Calculated properties

cesium manganese fluoride (Cs$_{2}$MnF$_{5}$) [P4/mmm] by PBEsol+SOC => net magnetic moment 0.00 μB per atom
intermetallic Co$_{2}$CuSn [P4/mmm] by rVV10 => net magnetic moment 0.30 μB per atom
fct CoPt, -2% uniaxial strain along [001] by PBEsol => net magnetic moment 1.12 μB per atom [measured: unstrained CoPt (P4/mmm): net moment 1.2 μB/atom]
barium nickel tin oxide (BaNi$_{2}$Sn$_{2}$O$_{7}$) [I4/mmm] by PBEsol (remark: not the ground state) => net magnetic moment 0.31 μB per atom
Gd$_{4}$O$_{4}$SeS [C2/m] by HSE06 => net magnetic moment 2.80 μB per atom
intermetallic FeCoNi$_{2}$ [P4/mmm], -2% biaxial strain in the (001) plane by r2SCAN+SOC => net magnetic moment 1.46 μB per atom
intermetallic Ta$_{2}$CrFe [P4/mmm] by PBEsol => net magnetic moment 0.05 μB per atom
chromium hafnium arsenide (CrHfAs$_{2}$) [P$\bar{3}$m1], +2% biaxial strain in the (0001) plane, other dimensions held by r2SCAN+SOC => net magnetic moment 0.00 μB per atom